{"compound": "In2Al2PAs3", "space_group": "Cm", "system": "(010) surface, 4.1 Å film", "method": "PBEsol+D3", "remark": "doubtful: it includes the strain energy of another functional's geometry", "surface formation energy [J/m2]": 0.73}
{"compound": "demicheleite-(Br) (bismuth sulfide bromide)", "system": "Pb_Bi, on 1 of 8 sublattice sites", "method": "PBE+D3(BJ)", "computed widest gap in the density of states around E_F [eV]": 1.781, "computed HOMO-LUMO gap [eV]": 0.000, "measured": "undoped BiSBr (Pnma): optical gap = 1.96 eV (optical absorption)"}
{"compound": "Eu4ClF7", "space_group": "P-43m, #215", "method": "DFT-PBEsol", "cell volume per atom [Å³ per atom]": 17.2}
{"compound": "MgZnO2", "space_group": "Cm", "system": "(010) surface, 6.5 Å film", "method": "SevenNet-0 (machine-learned potential)", "surface formation energy [J/m2]": 1.12}
{"compound": "In3AsSb2", "space_group": "I-4m2, #119", "system": "(100) face, 9.0 Å slab", "method": "DFT-PBEsol", "EA [eV]": 4.01}
{"compound": "Cr2TaNbSe8", "space_group": "Pm, #6", "method": "rev-vdW-DF2", "electronic DOS in a window of about ±0.4 eV centered on the Fermi energy [states/eV per atom]": 0.423, "spin polarization ratio near the Fermi energy [%]": 11.17, "highest spin magnetic moment among all atomic sites [μB]": 2.547, "enthalpy of mixing ΔH_mix from the Pmn21 end members CrTaSe4 and CrNbSe4 [meV/atom]": 0.426}
{"compound": "ScAl2N3", "space_group": "Cmc2_1, #36", "method": "PET-OMAD-S (machine-learned potential)", "formation energy per atom [eV per atom]": -1.57}
{"compound": "TiIrO4", "space_group": "P-42_1m, #113", "system": "In_Ti, on 1 of 4 sublattice sites", "method": "DFT-PBEsol", "lattice constant a [angstrom]": 4.610, "c [angstrom]": 6.119, "average of the 6 shortest interatomic distances from the doping site [angstrom]": 2.120, "volume change per atom [%]": 2.763}
{"compound": "rock-salt YN", "space_group": "Fm-3m", "system": "(110) surface, 5.2 Å film", "method": "SevenNet-0 (machine-learned potential)", "surface formation energy [J/m2]": 2.27}
{"compound": "ordered Ta0.5Nb0.5Sb", "space_group": "Imm2, #44", "system": "(010) face, 9.3 Å slab", "method": "DFT-HSE06", "remark": "doubtful: the step to a band edge, which was taken from another method's bands, may not hold here", "work function Φ [eV]": 4.67}
{"compound": "SnGe5N8", "space_group": "R-3m", "system": "C substituting for N (next to 4 Ge), 1 in 16", "method": "DFT-PBEsol", "ΔE_sub [eV]": 2.98}
{"compound": "WS3", "space_group": "P4/ncc", "system": "sheet, 3 layers", "method": "PBE+D3(BJ)", "cleaving energy [J/m2]": 0.43}
{"compound": "MgTaN2", "system": "slab model of the (110) surface, film thickness ~9 Å, {100}-oriented with respect to the parent cubic axes, Cd in place of the outermost Mg", "method": "DFT-PBEsol", "computed band gap E_g [eV]": 0.00}
{"compound": "NiFe", "space_group": "P-6m2, #187", "system": "(11-20) face, 4.9 Å slab", "method": "r2SCAN+rVV10", "work function Φ [eV]": 4.34}
{"compound": "PdNiSi2", "space_group": "P2_1/m, #11", "method": "DFT (LDA)", "remark": "doubtful: it includes the strain energy of another functional's geometry", "formation energy per atom [eV per atom]": -0.58}
{"compound": "Sc2CdS4", "space_group": "I4_1/amd, #141", "method": "HSE03", "computed widest gap in the density of states around E_F [eV]": 1.728, "computed HOMO-LUMO gap [eV]": 1.728, "measured": "Sc2CdS4 (spinel, Fd-3m): optical gap = 2.3 eV (optical absorption)"}
{"compound": "TiNiGeV", "space_group": "Pmn2_1, #31", "system": "(100) face, 6.3 Å slab", "method": "PET-OMat-S (machine-learned potential)", "surface formation energy [J/m2]": 1.69}
{"compound": "Li9Bi2Sb", "space_group": "Immm, #71", "system": "(001) face, 7.0 Å slab", "method": "DFT-r2SCAN", "mean nearest-neighbour distance [angstrom]": 2.742, "film thickness (nucleus to nucleus) [angstrom]": 4.872, "minimum nearest-neighbour distance [angstrom]": 2.659}
{"compound": "Ge3SnSi2N8", "space_group": "Pm, #6", "method": "DFT-PBEsol", "ρ [g/cc]": 4.832, "mean nearest-neighbour distance [angstrom]": 1.799, "lattice constant a [angstrom]": 8.034, "unit-cell parameter b [angstrom]": 3.078, "c [angstrom]": 8.061, "β (conventional cell) [deg]": 119.5}
{"compound": "L10 NiPt", "space_group": "P4/mmm, #123", "system": "(110) face, 11.5 Å slab", "method": "DFT (LDA)", "work function Φ [eV]": 5.35}
{"compound": "LaYAl2O6", "space_group": "R32, #155", "system": "neutral Y_La, relative to the pure elements, supercell of 40 atoms", "method": "revTPSS", "remark": "doubtful: it includes the strain energy of another functional's geometry", "formation energy [eV]": -0.09}
{"compound": "hexagonal lithium antimonide", "space_group": "P6_3/mmc, #194", "system": "(0001) face, 8.3 Å slab", "method": "DFT-PBE", "E_vac − E_VBM [eV]": 3.14, "measured": "Li3Sb (α, Na3As type, P63/mmc): ionisation energy = 3.9 eV (photoemissive threshold)"}
{"compound": "HfPtSe2Te2", "system": "Zr_Hf in a sheet, on 1 of 6 sublattice sites", "method": "DFT (LDA)", "electronic DOS in a window of about ±0.4 eV centered on the Fermi energy [states/eV per atom]": 0.258}
{"compound": "CaMgO4", "space_group": "P2_1/c, #14", "method": "DFT-r2SCAN", "remark": "doubtful", "effective mass of electrons [m_0]": 1.73}
{"compound": "iron(III) oxide (Fe2O3)", "space_group": "R-3c, #167", "system": "(0001) face, 4.4 Å slab", "method": "DFT-PBEsol", "remark": "doubtful", "magnetization M [μ_B/atom]": 0.27}
{"compound": "BaSrSi4", "space_group": "I-4m2", "method": "PET-OMAD-S (machine-learned potential)", "remark": "without LO-TO splitting", "highest-frequency Γ mode without LO–TO splitting [cm-1]": 431}
{"compound": "Pt2SSe2Te", "space_group": "P3m1", "system": "sheet, 2 layers", "method": "PW91", "remark": "doubtful", "work function Φ [eV]": 5.10}
{"compound": "3R-molybdenum disulphide", "space_group": "R3m, #160", "system": "nanosheet, 4-layer slab", "method": "HSE06@PBE", "remark": "doubtful", "E_vac − E_VBM [eV]": 5.46, "measured": "MoS2 (2H monolayer, P63/mmc): ionisation energy = 6.02 eV (monolayer, UPS)"}
{"compound": "zirconium dioxide (ZrO2)", "space_group": "Ccce, #68", "system": "neutral V_Zr, Zr-rich chemical potentials, 24 atoms per supercell, biaxial ε_∥ = +2% in (110)", "method": "SevenNet-l3i5 (machine-learned potential)", "formation energy [eV]": 15.74}
{"compound": "CdZn3O4", "space_group": "P3m1", "system": "(11-20) surface, 6.6 Å film", "method": "DFT-PBEsol", "EA [eV]": 4.86}
{"compound": "ZrSnS4", "space_group": "P3m1, #156", "system": "N_S (site 3 of 8), on 1 of 24 sublattice sites", "method": "HSE06@PBE", "remark": "doubtful", "computed widest gap in the density of states around E_F [eV]": 1.230, "cell spin magnetic moment [μB]": 1}
{"compound": "ordered Sn0.5Ge0.5O2", "space_group": "I4_1md, #109", "system": "(110) face, 9.4 Å slab", "method": "DFT-PBE", "E_vac − E_VBM [eV]": 7.94}